compound, space group, system, expt., method, computed band gap [eV]
Cs2Ca2SbAs, P4mm, -, -, SOGGA11-X, 3.44
BeCd2Hg3Te6, P3m1, -, -, PBEsol, 0.00
Mo2Ru4AgAl, R-3m, -, -, vdW-DF-cx, 0.00
chalcopyrite copper indium diselenide, I-42d, -, "band gap 1.04 eV (chalcopyrite, single crystal, 300 K, spectroscopic ellipsometry)", HSE06, 0.74
Ag10InSn, C2/m, under biaxial strain of -3% in the (001) plane, -, HSE06, 0.00
Pb7Sn3, C2/m, -, -, LDA (VWN), 0.00
SrTaP2O8, C2/m, in the SrVP2O8 lattice, -, r2SCAN, 0.00
Ca4BaTe5, I4/mmm, in the Ca4PbTe5 lattice, -, DD-RSH-CAM, 2.31
K2Na2TiTe4, C222, "ε_biax = +2% in the (100) plane, all other strains zero", -, HISS, 2.51
Mg2Cd5Te7, Imm2, -, -, HSE06, 2.07
ZrAuIn, P6_3/mmc, -, -, mTASK, 0.00
A15 tungsten, -, "ε_biax = +2.4% in the (110) plane, all other strains zero", "unstrained W (β, Pm-3n): band gap 0 eV (a metal, no gap)", HSE06, 0.00
BaSiN2, I-42d, +2.4% biaxial strain in the (110) plane, "unstrained BaSiN2 (Cmce): optical gap 4.1 eV (roughly, at an unstated temperature)", evGW0@r2SCAN, 3.28
In2Ga2AlAs5, Imm2, -, -, HSE06, 1.01
AlB3P2Sb2, Cmm2, at a pressure of 6 GPa, -, PBEsol, 0.00
Na4HF3, Pm-3m, -, -, HSE06, 6.75